Computed values

B2 MgAg in Pm-3m, +3% biaxial strain in the (001) plane
functional: EAM (force field)
remark: without LO-TO splitting
highest zone-center phonon frequency: 241 cm-1

Li3RbI4 in Pm-3m
functional: PET-OMAD-S (machine-learned potential)
volume: 34.0 Å³/atom

Al4Cu in I4/mmm
functional: PBEsol
remark: doubtful
Drude plasma energy (along c): 8.278 eV
resistivity times mean free path, ρλ (along c): 8.439 10⁻¹⁶ Ω m²

Li2HI in P4/mmm
functional: vdW-DF-cx
volume: 21.3 Å³/atom

TiSiC2 in R3m
functional: LDA
hole mass (harmonic mean over directions): 1.370 m_e

AlIn2ScN4 in Cmmm
functional: PBEsol
calculated smallest direct gap: 1.056 eV

CaF2 in Fm-3m
functional: GW (G0W0 from PBE)
calculated band gap: 10.62 eV
measured: band gap = 11.8 eV

rocksalt hafnium mononitride
functional: PBEsol
highest zone-centre vibration of the computed cell: 512.1 cm⁻¹
Poisson's ratio (Hill average): 0.258
longitudinal speed of sound in a polycrystal: 6.062 km/s
transverse speed of sound in a polycrystal: 3.463 km/s
elastic Debye temperature: 509.5 K
measured: Poisson's ratio = 0.25 (cubic), Debye temperature = 421 K (B1, calorimetric, computed per mole of metal atoms, not per mole of all atoms, low-temperature specific heat)

SbAlP2 in P3m1
functional: WC
formation energy: -0.04 eV/atom

TaP in P63/mmc
functional: r²SCAN
calculated band gap: 0.00 eV
measured: TaP (I41md): band gap = 0 eV (metallic, no gap)

rocksalt potassium bromide
functional: PBEsol
shear modulus (Hill average): 8.15 GPa
Young's modulus (Hill average): 20.81 GPa
elastic constant C11: 36.90 GPa
elastic constant C12: 4.79 GPa
elastic constant C44: 4.99 GPa
Poisson's ratio (Hill average): 0.276
measured: shear modulus = 8 GPa (polycrystal, 97% dense), Young's modulus = 27 GPa, C11 = 34.63 GPa (300 K), C12 = 6.1 GPa (single crystal, Brillouin scattering), C44 = 5.1 GPa (NaCl structure, 298 K, adiabatic), Poisson's ratio = 0.3 (rocksalt)

KF in Fm-3m, +1% biaxial strain in the (001) plane
functional: PBE0@PBE
calculated band gap: 9.10 eV
measured: unstrained KF (rocksalt, Fm-3m): band gap = 10.9 eV (80 K, direct, Γ15(3/2)-Γ1 interband threshold, optical absorption)

In2BP2As in I-4m2
functional: PET-OMAD-S (machine-learned potential)
formation energy: 0.08 eV/atom

WZ indium(III) phosphide
functional: GLLB-SC
hole mass (harmonic mean over directions): 0.233 m_e
measured: InP (P63mc): hole mass = 0.25 m_e (nanostructure, in the basal plane, magneto-photoluminescence up to 29 T)

TaNb3Ru4Sb4 in P-43m
functional: PBEsol
volume: 19.1 Å³/atom

Al (aluminum)
functional: PET-OMAD-S (machine-learned potential)
bulk modulus: 82 GPa
measured: bulk modulus = 75.2 GPa (isothermal)

PdAsS in P213
functional: PBEsol
volume: 17.3 Å³/atom
measured: volume = 17.56 Å³/atom (diffraction)

zinc-blende BeS in F-43m, +3% uniaxial strain along [111], other dimensions held
functional: GW (G0W0 from PBE)
calculated smallest direct gap: 6.739 eV

BeTe in F-43m, +2.25% biaxial strain in the (001) plane, other dimensions held
functional: PBEsol
mean distance to the nearest neighbour: 2.467 Å
shortest distance from Te to its first shell of neighbours: 2.467 Å
longest distance from Te to its first shell of neighbours: 2.467 Å

antifluorite lithium telluride
functional: HSE06@PBE
calculated band gap: 3.11 eV

2H-SiC in P63mc
functional: PBEsol0
calculated band gap: 3.86 eV
measured: band gap = 3.3 eV (2H, 298 K, indirect, approximate)

Al3Cu in I4/mmm
functional: PBEsol
resistivity times mean free path, ρλ (in the basal plane): 5.920 10⁻¹⁶ Ω m²
resistivity times mean free path, ρλ (along c): 6.672 10⁻¹⁶ Ω m²

2H-NbLiS2 in P63/mmc, uniaxial strain ε = -1.5% along [0001]
functional: PBEsol
volume: 15.3 Å³/atom
measured: unstrained NbLiS2 (P63/mmc): volume = 15.49 Å³/atom (diffraction)

CsCl-type RuHf
functional: LDA
density of states within about 0.2 eV of the Fermi level: 0.227 states/eV per atom
mean Fermi velocity: 6.745 10⁵ m/s